Computed values

TiCr₂ (P6₃/mmc) (with the lattice vectors of HfCr₂) was studied in r²SCAN, where its average DOS within approximately ±0.4 eV of the Fermi level equals 0.769 states/eV per atom.
Within r²SCAN, BaInBO₃F₂ (P-62c) is found to have a CBM effective mass of 0.51 m_0.
AuSbSSe (Amm2) (at 2 GPa) was studied in PBEsol, where its lattice constant a equals 3.790 Å, its b equals 3.769 Å, its lattice parameter c equals 11.57 Å, its volumetric mass density equals 8.633 g/cc, its average nearest-neighbor distance ⟨dNN⟩ equals 2.620 Å and its shortest Au nearest-neighbour distance equals 2.488 Å.
Experiment gives Ti (α (hcp), P63/mmc) a bulk modulus of 108.4 GPa (293 K). Ti (Fm-3m) was studied in EAM (force field), where its bulk elastic modulus equals 98 GPa.
Ag₆InSn (Pmm2) was studied in r²SCAN, where its ΔEf equals 0.08 eV per atom.
Within LDA, BaCuSeF (P4/nmm) is found to have a directionally averaged hole effective mass (harmonic mean) of 0.614 m_0.
Experiment gives ZnO (P63mc) a highest zone-centre phonon of 552 cm⁻¹ (the silent B1 mode, at 10 K, by inelastic neutron scattering, on a single crystal). Within PBE, body-centered tetragonal ZnO (+1% biaxial strain parallel to (001)) (remark: without LO-TO splitting) is found to have an ω_max(Γ) of 548 cm^-1.
A sheet of Sr2CuO2I2 (+0.5% biaxial strain in its plane) was studied in PBE+D3(BJ), where its WF equals 5.97 eV.